Within LDA, A15 triniobium germanide is found to have a volume of 16.2 Å³/atom. When it is measured, the volume is 17.25 Å³/atom (diffraction).
L12 AlFe3 was studied in MACE-MPA-0 (machine-learned potential), where its volume equals 11.8 Å³/atom.